Calculated properties

Within BEEF-vdW, intermetallic W3NbRh2 [Fmm2] is found to have a formation energy of 0.11 eV/atom.
Within r2SCAN+D3(BJ), LiSi [P3m1] is found to have a formation energy of -0.12 eV/atom. Experimentally, LiSi (I41/a) has a formation enthalpy of -36.61 kJ/mol (powder, 298 K).
Within SCAN+rVV10, Cs2 Ge1 H6 Si1 [Pm] is found to have a formation energy of -0.22 eV/atom.
the scandium gallium phosphide Sc2GaP [R-3m] was studied in HSE06, where its formation energy equals -1.08 eV/atom.
intermetallic TiPdNiGa [F-43m] was studied in MACE-MPA-0 (machine-learned potential), where its formation energy equals -0.56 eV/atom.
CH2N4 [P1] was studied in rVV10, where its formation energy equals 0.15 eV/atom. Experimentally, CH2N4 (P1) has a formation enthalpy of 236 kJ/mol (quoted from the NIST WebBook).
Within r2SCAN+SOC, GaGe2Bi [I-42d] (remark: doubtful: it includes the strain energy of another functional's geometry) is found to have a formation energy of 0.12 eV/atom.
intermetallic Ti3WPt2 [P4/mmm] was studied in LDA (remark: doubtful: it includes the strain energy of another functional's geometry), where its formation energy equals -0.64 eV/atom.
rosiaite-type MnSb2O6 was studied in SCAN (remark: doubtful: it includes the strain energy of another functional's geometry), where its formation energy equals -1.70 eV/atom.
InSbS3 [Pmn21] was studied in rVV10, where its formation energy equals -0.46 eV/atom.
ordered Cd0.75Zn0.25Se [I-42m] was studied in LDA, where its formation energy equals -0.56 eV/atom.
NbRhPb [F-43m] was studied in LDA, where its formation energy equals -0.18 eV/atom.